First-principles data

TPSS gives Al3B3N4As2 in P3m1 an electronic DOS in a window of about ±0.4 eV centered on the Fermi energy of 0.127 states/eV per atom.

LAK gives NiFe in Pm-3m (under 7.5 GPa pressure) a volume per atom of 11.6 Å³ per atom. When NiFe (P4/mmm) at ambient pressure is measured, the volume is 11.49 Å³/atom (diffraction).

PW91 predicts that Li2RhAl in F-43m has a volume per atom of 13.5 Å³ per atom. In the lab, Li2RhAl (F-43m) shows a volume of 13.57 Å³/atom (diffraction).

r2SCAN gives BaO2 in Pnma a volume per atom of 16.6 Å³ per atom. Experimentally, BaO2 (I4/mmm) has a volume of 16.52 Å³/atom (diffraction).